crystal & symmetry & case & expt. & method & remark & result \\
\hline
ZnRu$_3$Si$_2$ (110) surface & P4/mmm & 8.2 Å film & - & GGA-PBEsol & - & calculated E$_g$ 0.00 eV \\
LuHCl & R$\bar{3}$m & two-dimensional crystal, 2 layers & - & optPBE-vdW & - & work function Φ 3.35 eV \\
NiBa$_2$Si$_3$ & P$\bar{6}$2m & - & - & r²SCAN & - & N(E) within ~0.4 eV of E$_F$ 0.342 states/eV per atom \\
Au & Im-3m & - & - & mBEEF & - & N(E) within ~0.4 eV of E$_F$ 0.269 states/eV per atom \\
CoPtNiSi3 & R3m & (11-20) surface, 3.7 Å film & - & HSE & doubtful: the cells may differ in a second way, such as a distortion that only some of them made, so their differences needn't come from the stated change & work function Φ 5.01 eV \\
Sn2Se3 & Pnma & - & - & HSE & - & calculated E$_g$ 0.85 eV \\
CoPTe & Pmn2$_1$ & neutral Te$_{P}$ center, 24-atom cell, from the pure elements & - & SevenNet-l3i5 (machine-learned potential) & - & ΔE$_f$ 0.70 eV \\
Ir$_2$Cr (001) surface & Cmcm & 10.6 Å film & - & r²SCAN & - & N(E) within ~0.2 eV of E$_F$ 1.024 states/eV per atom \\
Al$_3$PtTa$_2$ & R$\bar{3}$m & neutral V$_{Ta}$ center, 24-atom cell, from the pure elements & - & HSE & doubtful: it includes the strain energy of another functional's geometry & ΔE$_f$ 3.73 eV \\
chalcopyrite ZnSiAs2 & I-42d & B substituting for Zn, 1 in 8 & - & vdW-DF & doubtful: it includes the strain energy of another functional's geometry & ΔE$_{sub}$ 2.40 eV \\
Al$_4$InPSb$_4$ (100) surface & I$\bar{4}$ & 9.6 Å film & - & WC & - & ionization potential 4.81 eV \\
potassium niobium oxide & R$\bar{3}$ & - & KNbO3 (orthorhombic perovskite, Amm2): formation enthalpy -1336 kJ/mol, or -2.769 eV/atom (powder, 298 K, oxide melt solution calorimetry with thermochemical cycle) & GGA-PBEsol & - & formation energy -2.62 eV atom⁻¹ \\
CaRu$_2$BSn$_2$ & P4/mmm & - & - & PET-OMat-S (machine-learned potential) & - & atomic volume 18.7 Å3/atom \\
Cs$_3$F$_2$Cl (10$\bar{1}$0) surface & P$\bar{3}$m1 & 11.4 Å film & - & HSE & - & ionization potential 6.42 eV \\
WNb$_2$TaSe$_8$ & Pmm2 & neutral V$_{Se}$ center (next to 1 Nb and 2 Ta), 24-atom cell, from the pure elements & - & HSE06+D3(BJ) & doubtful: it includes the strain energy of another functional's geometry & ΔE$_f$ 2.84 eV \\
SmSF (100) surface & P4/nmm & 3.9 Å film & bulk SmSF (P4/nmm): band gap 2.53 eV (optical absorption edge) & HISS & doubtful & calculated E$_g$ 3.25 eV \\
Al$_{15}$Cd$_4$GeAs$_{16}$S$_4$ & R3m & - & - & GGA-PBEsol & doubtful: the moment doesn't fit the electron count, so bands are partly filled on this k-mesh & largest on-site spin moment 0.101 μ_B \\
Ag$_4$Ti (100) surface & I4/m & 16.1 Å film & - & HSE & - & calculated E$_g$ 0.00 eV \\
Ga$_3$NPAs & Imm2 & - & - & r²SCAN & - & formation energy -0.31 eV atom⁻¹ \\
InAgLaMg & F$\bar{4}$3m & Pb$_{In}$ center, 1 in 8 & - & rVV10 & doubtful: it includes the strain energy of another functional's geometry & ΔE$_{sub}$ 0.11 eV \\
W$_3$V$_4$ (101) surface & I4/mmm & 9.1 Å film & - & HSE & - & work function Φ 3.97 eV \\
NiRuSi (001) surface & Pnma & 10.4 Å film & - & MACE-MPA-0 (machine-learned potential) & - & surface formation energy 2.64 J/m^2 \\
Pd$_2$Nb$_5$ & I4/mmm & - & - & r2SCAN+SOC & - & N(E) within ~0.2 eV of E$_F$ 0.865 states/eV per atom \\
D024 Pt$_3$Zr (0001) surface & - & 11.5 Å film & - & r²SCAN & - & N(E) within ~0.2 eV of E$_F$ 0.476 states/eV per atom \\
GaZn$_3$Ca$_2$Ge$_4$ & P$\bar{4}$m2 & neutral Zn$_{Ge}$ center (site 3 of 3), 30-atom cell, from the pure elements & - & r2SCAN+D3(BJ)-ATM & - & ΔE$_f$ 0.29 eV \\
MgY2Au & P4/mmm & (110) surface, 5.2 Å film & - & r²SCAN & - & calculated E$_g$ 0.00 eV \\
CuAu & Pm$\bar{3}$m & - & - & optB86b-vdW & - & N(E) within ~0.4 eV of E$_F$ 0.279 states/eV per atom \\
Hf$_4$S$_4$SeTe$_3$ & P3m1 & - & - & r2SCAN+SOC & - & N(E) within ~0.4 eV of E$_F$ 0.226 states/eV per atom \\
MoHf$_2$Ti$_2$C$_5$ & R$\bar{3}$m & Zr$_{Hf}$ center, 1 in 8 & - & GGA-PBEsol & - & ΔE$_{sub}$ 0.18 eV \\
FeYbGe (010) surface & C2/m & 4.1 Å film & - & GGA-PBEsol & doubtful & surface formation energy 1.47 J/m^2 \\
MoMgF$_6$ & R$\bar{3}$ & neutral Mg$_{Mo}$ center, 32-atom cell, from the pure elements & - & HSE & doubtful: it includes the strain energy of another functional's geometry & ΔE$_f$ 0.81 eV \\
BiY$_4$Te$_3$ & I4/mmm & - & - & r²SCAN & - & N(E) within ~0.2 eV of E$_F$ 0.501 states/eV per atom \\